When YSbSe3 (R3m) is calculated with rev-vdW-DF2, the volume is 27.6 Å³ per atom.
When Zn3ScGaO6 (R3m) is calculated with HSE06 hybrid DFT, the volume is 11.5 Å³ per atom.
When Ir2NbAl (P4/mmm) is calculated with r2SCAN meta-GGA, the volume is 14.6 Å³ per atom.
When Zn4Sn4O11 (P1) is calculated with r2SCAN meta-GGA, the volume is 11.6 Å³ per atom.
When La3NI3 (I4132) is calculated with r2SCAN+rVV10, the volume is 30.2 Å³ per atom.
We ran optB86b-vdW on Ga2Se5 (Cc) and found that its volume is 25.1 Å³ per atom.
We ran r2SCAN meta-GGA on NaLiBi2 (P4/mmm) and found that its volume is 26.2 Å³ per atom.
We ran r2SCAN meta-GGA on Hf3TiN2 (Amm2) and found that its volume is 14.6 Å³ per atom.
When ScTaGe (I4/mmm) is calculated with r2SCAN meta-GGA, the volume is 18.9 Å³ per atom.
We ran r2SCAN meta-GGA on CuHg2InS4 (I-42m) and found that its volume is 23.5 Å³ per atom.
When Zn3BeO4 (I-42m) is calculated with HSE06 hybrid DFT, the volume is 10.4 Å³ per atom.
When CaYAl4 (F-43m) is calculated with r2SCAN meta-GGA, the volume is 20.6 Å³ per atom.
We ran r2SCAN meta-GGA on Al7V24SbO72 (P-1) and found that its volume is 14.8 Å³ per atom.
We ran r2SCAN meta-GGA on Ti8N5 (P-4m2) and found that its volume is 11.5 Å³ per atom.
When GaAlSb2 (I-42d) is calculated with r2SCAN+rVV10, the volume is 28.8 Å³ per atom.
We ran r2SCAN meta-GGA on Ti4TaC5 (I4/m) and found that its volume is 10.3 Å³ per atom.
We ran HSE06 hybrid DFT on SrMo2O4(AsO4)2 (P21/c) and found that its volume is 14.2 Å³ per atom.
We ran r2SCAN meta-GGA on LaF3 (P-3c1) and found that its volume is 13.7 Å³ per atom. When it is measured, the volume is 13.74 Å³/atom (diffraction).
When Ga2GeTe (I-42d) is calculated with r2SCAN+rVV10, the volume is 26.1 Å³ per atom.
When TmBi2O4Br (P4/mmm) is calculated with r2SCAN meta-GGA, the volume is 17.1 Å³ per atom. When TmBi2O4Br (P4/mmm) is measured, the volume is 16.95 Å³/atom (diffraction).
When BaTeO3 (P21/m) is calculated with HSE06+D3, the volume is 17.9 Å³ per atom. In experiments on it, the volume is 18.76 Å³/atom (diffraction).
We ran HSE06 hybrid DFT on Bi12SnO20 (I23) and found that its volume is 16.5 Å³ per atom.
We ran r2SCAN+rVV10 on YbPd3B (Pm-3m) and found that its volume is 15.4 Å³ per atom. Experimentally, it has a volume of 13.66 Å³/atom (diffraction).
We ran DFT (PBEsol) on CaAc3 (P63/mmc) and found that its volume is 41.8 Å³ per atom.
When wurtzite CdS is calculated with HSE06+D3, the volume is 24.5 Å³ per atom. In experiments on it, the volume is 25.12 Å³/atom (diffraction).
When Ta12Al8ON3 (R32) (without spin polarization) is calculated with r2SCAN meta-GGA, the volume is 14.3 Å³ per atom.
We ran r2SCAN meta-GGA on KNaGdNbO5 (P4/nmm) and found that its volume is 14.6 Å³ per atom.
We ran r2SCAN meta-GGA on Fe5Ge2 (R-3m) and found that its volume is 12.3 Å³ per atom.
We ran r2SCANh on Mg16SeS15 (I-43m) and found that its volume is 22.8 Å³ per atom.
We ran r2SCAN+D4 on gray As (R-3m) and found that its volume is 22.1 Å³ per atom. Measurements on it find a volume of 21.30 Å³/atom (4 K, diffraction).
We ran r2SCAN+rVV10 on Sn3S (Pmm2) and found that its volume is 26.6 Å³ per atom.
When TaMoTe4 (Pmn21) is calculated with vdW-DF-cx, the volume is 25.2 Å³ per atom.